Calculations on Rb2Cs2Se3S3 (Cm) with PET-MAD-S 1.6 (machine-learned potential) yield an isotropic shear modulus μ (Hill approximation) of 8.52 GPa, an aggregate Young's modulus Y (VRH) of 21.46 GPa, a ν_VRH of 0.260, a longitudinal wave speed cL in a polycrystal of 2.663 km s⁻¹, a shear sound speed (polycrystalline) of 1.517 km s⁻¹ and a Debye temperature from elastic constants of 154.1 K.
With r²SCAN, we obtain for ordered SnS₀.₇₅Se₁.₂₅ (Cm) a computed energy gap of 0.95 eV.
With GGA-PBE, we obtain for Mo1 O6 Re1 (P2₁/m) a density of states within about 0.4 eV of the Fermi energy of 0.174 states/eV per atom.
Measurements on TiO2 (phase not stated) find a band gap of 3.0 eV (298 K). With HSE, we obtain for fluorite titania (Fm3̄m) a computed energy gap of 2.55 eV.
In experiments on NbAs (I41md), the volume is 17.39 Å³/atom (diffraction). With PET-OMAD-S (machine-learned potential), we obtain for niobium arsenide (I4₁md) a V/N of 17.2 Å^3/atom.
Calculations on Pb3 Se1 Sn1 Te3 (P4/mmm) with SCAN yield a single-crystal elastic constant C44 of 15.67 GPa, a ν_VRH of 0.252, a longitudinal wave speed cL in a polycrystal of 3.275 km s⁻¹, a shear sound speed (polycrystalline) of 1.886 km s⁻¹ and a Debye temperature from elastic constants of 195.6 K.
With GGA-PBE, we obtain for Pt3NiGe2Si2 (Pm) (-0.8% biaxial strain in the (010) plane) a distance from Ge to its farthest first-shell neighbor of 2.865 Å and an out-of-plane strain normal to (010) of 0.991 %.
Calculations on a two-dimensional (2D) nanosheet of Ge1 Sb2 Se4 with GGA-PBEsol (remark: doubtful) yield an electron affinity (EA) of 4.81 eV.
With DFT-LDA, we obtain for cupric bromide (C2/m) (pressurized to 3 GPa) a computed energy gap of 0.00 eV.
With GGA-PBEsol, we obtain for C1 Cr1 N1 Ti1 (Cm) a V/N of 9.0 Å^3/atom.
With GGA-PBE, we obtain for As1 Fe3 Ni3 P2 (Pm) a density of states within about 0.2 eV of the Fermi energy of 0.685 states/eV per atom, a spin polarization near the Fermi level of -66.04 % and a maximum site-projected spin moment of 1.874 Bohr magnetons.
With GGA-PBEsol, we obtain for ordered Sr₂.₅Ca₀.₅Sn₀.₅Ge₀.₅O (Amm2) a cell length a of 5.050 Å, a b of 9.837 Å, a lattice parameter c of 10.10 Å, a volumetric mass density of 4.645 g cm⁻³ and an avg. NN distance rNN of 2.657 Å.
With PET-OMat-S (machine-learned potential), we obtain for Ag1 Cl2 Cu1 (P3m1) (+2.4% (0001) biaxial strain) a strain energy per atom of 2.811 meV/atom and a mean in-plane stress σ∥ (positive = tensile) of 0.821 GPa.
With rev-vdW-DF2, we obtain for H4 O5 Zn3 (P3̄m1) a formation energy from the elements of -1.24 eV atom⁻¹.
Calculations on a two-dimensional (2D) nanosheet of Cl3 I3 Pb1 Ti1 (both in-plane lattice constants changed by -1.6%) with GGA-PBEsol yield a strain energy per atom of 2.182 meV/atom and an average in-plane stress (tensile positive) of -0.255 N/m.
Calculations on ordered SrHf₀.₅Ti₀.₅O₃ (Pmm2) (+1.5% (010) biaxial strain) with r²SCAN yield a strain energy per atom of 5.331 meV/atom and a mean in-plane stress σ∥ (positive = tensile) of 4.440 GPa.
When unstrained CuI (F-43m) is measured, the highest zone-centre phonon is 126 cm⁻¹ (300 K, inelastic neutron scattering). With DFT-LDA, we obtain for tetragonal cuprous iodide ([110] axis strained uniaxially by +1%) (remark: without LO-TO splitting) a highest optical phonon frequency at Γ of 181 cm^-1.
In the lab, unstrained LiBO2 (P21/c) shows an optical gap of 7.56 eV (vacuum-UV transmission cutoff). With GLLB-SC, we obtain for monoclinic lithium metaborate ([001] axis strained uniaxially by -1.5%) a computed energy gap of 9.75 eV.
Calculations on Mg2Zn2SeTe3 (R3m) with GGA-PBE yield an average electron effective mass of 0.12 m_e.
Calculations on InGaNAs (Cm) with GGA-PBE yield a formation energy from the elements of 0.08 eV atom⁻¹.
With GGA-PBE, we obtain for Be1 Cd1 S1 Se1 (P3m1) a hole conductivity effective mass (directional harmonic mean) of 0.366 m_e, an isotropic shear modulus μ (Hill approximation) of 22.94 GPa, an aggregate Young's modulus Y (VRH) of 60.65 GPa, a single-crystal elastic constant C11 of 74.70 GPa and a single-crystal elastic constant C12 of 41.23 GPa.
Calculations on Pb1 Sn1 Te2 (R3̄m) with GGA-PBE yield a V/N of 33.9 Å^3/atom.
Calculations on ordered Ba₀.₅Sr₀.₅Zr₀.₅Ti₀.₅O₃ (Pmm2) (-2.4% uniaxial deformation along [001], cell otherwise fixed) with vdW-DF-cx yield a computed energy gap of 2.31 eV.
With GGA-PBEsol, we obtain for a two-dimensional (2D) nanosheet of ordered Sn₀.₅Ge₀.₅Se₁.₂₅S₀.₇₅ (both in-plane lattice constants changed by -2.4%) a strain energy per atom of 14.30 meV/atom and an average in-plane stress (tensile positive) of -2.591 N/m.